Computed values

Calculations on a neutral Ge vacancy (4-fold site) in Sr$_{2}$Zn$_{4}$AlGe$_{3}$ (P-4m2) (30-atom supercell) with BEEF-vdW yield a DOS near E$_{F}$ (about ±0.4 eV) of 0.263 states/eV per atom.
With LDA, we obtain for a two-dimensional crystal of InSbTe$_{2}$ (P2$_{1}$/m) (2-layer) a WF of 4.34 eV.
Calculations on Ti$_{2}$N (10-11) (P-31m) (d$_{slab}$ = 12.9 Å) with r²SCAN+D3(BJ) yield an E$_{surf}$ of 2.89 J/m^2.
With LDA, we obtain for Fe6Ga4Si3Ge5 (Amm2) a DOS near E$_{F}$ (about ±0.4 eV) of 0.443 states/eV per atom.
With HISS, we obtain for substitutional Hf on the U site in hexagonal U$_{3}$O$_{8}$ (x_Hf = 16.7%) (remark: doubtful) a computed largest eigenvalue gap in the neighborhood of the Fermi level of 4.399 eV. When U3O8 (Amm2) is measured, the band gap is 1.89 eV (film, UV-vis spectroscopy).
With HSE06, we obtain for the (10-10) surface of TaNiSi (P-62m) (15.9 Å film) a DOS near E$_{F}$ (about ±0.2 eV) of 0.398 states/eV per atom.
With MACE-MPA-0 (machine-learned potential), we obtain for HfTiSn (P-62m) a bulk modulus B$_{0}$ of 123 GPa.
With HSE06, we obtain for TiNbMoCo (100) (Imm2) (d$_{slab}$ = 11.1 Å) a computed band gap of 0.00 eV.
Calculations on InGa$_{2}$AlP$_{4}$ (11-20) (P3m1) (d$_{slab}$ = 9.8 Å) with BLYP+D3(BJ) (remark: doubtful: it includes the strain energy of another functional's geometry) yield an E$_{surf}$ of 1.02 J/m^2.
Calculations on a neutral O vacancy in Sr$_{2}$MoAlO$_{6}$ (Fm-3m) (40-atom supercell) with r2SCAN yield a DOS near E$_{F}$ (about ±0.4 eV) of 0.239 states/eV per atom, a spin polarisation in the vicinity of the Fermi level of 96.74 % and a net spin magnetisation per cell of 6 μ_B.
Calculations on Ti$_{2}$CSb (11-20) (R-3m) (d$_{slab}$ = 6.4 Å) with HSE06 yield a DOS near E$_{F}$ (about ±0.2 eV) of 0.363 states/eV per atom.
With r²SCAN+SOC, we obtain for substitutional La on the Ca site in CaGa$_{4}$ (I4/mmm) (1 out of 9) a DOS near E$_{F}$ (about ±0.4 eV) of 0.216 states/eV per atom.
With PBEsol+D3(BJ), we obtain for a slab cut parallel to the (001) plane of SrMg$_{2}$Ag (film thickness ~13 Å) (remark: doubtful) a DOS near E$_{F}$ (about ±0.2 eV) of 0.560 states/eV per atom.
Calculations on Ba$_{2}$Rh (11-20) (P-3m1) (d$_{slab}$ = 8.8 Å) with r2SCAN yield a mean NN distance of 2.800 Å, a film thickness t from the outermost nuclear positions of 6.958 Å and a minimum distance between any two atoms of 2.662 Å.
With HSE06, we obtain for Zn2Si2P3Sb (C2) a ΔH$_{f}$ of -0.26 eV per atom.
With BEEF-vdW, we obtain for MgZn$_{6}$Ga$_{2}$ (010) (Immm) (d$_{slab}$ = 14.9 Å) a WF of 4.45 eV.
With PBEsol, we obtain for the (11-20) surface of Hf2NiCu3Ga2 (P3m1) (8.2 Å film) a DOS near E$_{F}$ (about ±0.2 eV) of 0.746 states/eV per atom.
Calculations on the (110) surface of FeRhCoGa (F-43m) (4.1 Å film) with HSE06 yield a DOS near E$_{F}$ (about ±0.2 eV) of 0.304 states/eV per atom and a highest spin moment of any atom of 3.482 μ_B.
Calculations on the (11-20) surface of AlSnS2 (R-3m) (5.2 Å film) with BLYP yield a computed band gap of 0.00 eV.
Calculations on a neutral Al vacancy in a sheet of AlGeTe$_{3}$ (40-atom supercell) with LDA (remark: doubtful: the moment doesn't fit the electron count, so bands are partly filled on this k-mesh) yield a net spin magnetisation per cell of 1.736 μ_B and a highest spin moment of any atom of 0.091 μ_B.
Calculations on Ga substituting for Zn in CaMgZn2Al2 (P-3m1) (1 in 12) with HSE06 yield a DOS near E$_{F}$ (about ±0.4 eV) of 0.313 states/eV per atom.
With rVV10, we obtain for ScSeCl (Pmmn) a mean atomic volume of 25.0 Å³ per atom.
With PBEsol, we obtain for Y$_{3}$Ga$_{2}$SnGe (Cm) a longitudinal wave speed c$_{L}$ in a polycrystal of 4.652 km/s, an isotropic aggregate V$_{S}$ of 2.648 km/s and a θ$_{D}$^el of 309.8 K.
With r2SCAN, we obtain for Ga2Al2PSbAs2 (Pm) a mean atomic volume of 23.6 Å³ per atom.